LiMg6GaO8 (space group P4/mmm) was studied in GGA-PBE, where its volume equals 9.5 Å^3/atom.
Within GGA-PBEsol, Ag3Cu3Sn2 (space group Pm) (+3% isotropic strain within the (001) plane) is found to have a volume of 16.7 Å^3/atom.
PbZnSeTe (space group R3m) was studied in GGA-PBE, where its volume equals 34.7 Å^3/atom.
ordered Mg0.5Hg0.5Se (space group P3m1) was studied in DFT-LDA, where its volume equals 26.8 Å^3/atom.
Within GGA-PBEsol, MgZnO2 (space group R3m) (+2.4% biaxial strain in the (0001) plane) is found to have a volume of 12.2 Å^3/atom.
AlB3N4 (space group Pmm2) (external pressure of 4.5 GPa) was studied in MACE-MPA-0+D3(BJ) (machine-learned potential), where its volume equals 9.1 Å^3/atom.
CdGePAs (space group R3m) (uniaxially strained by -1% along [0001]) was studied in PET-OMAD-S (machine-learned potential), where its volume equals 24.0 Å^3/atom.
ordered Sn0.375Ge0.375Si0.25 (space group P3m1) (-1% isotropic strain within the (11-20) plane) was studied in GFN1-xTB (tight binding), where its volume equals 26.3 Å^3/atom.
Within PBE+D3(BJ), InGa5As6 (space group P3m1) (-3% uniaxial strain along [0001]) is found to have a volume of 23.6 Å^3/atom.
Within GGA-PBEsol, ordered Ga0.5Al0.5As0.5Sb0.5 (space group Pmm2) (uniaxially strained by -2.25% along [100]) is found to have a volume of 25.5 Å^3/atom.
Within rev-vdW-DF2, 1T-PtSe2 (space group P-3m1) (-4.5% biaxial strain in the (0001) plane) (remark: doubtful: it relaxed to a cell whose proportions differ from the given one's by over 8%) is found to have a volume of 21.5 Å^3/atom. As measured, unstrained PtSe2 (P-3m1) has a volume of 20.18 Å³/atom (diffraction).
Within GGA-PBE, GeO2 (space group P43212) is found to have a volume of 15.8 Å^3/atom. Measurements on GeO2 (P42/mnm) find a volume of 9.26 Å³/atom (diffraction).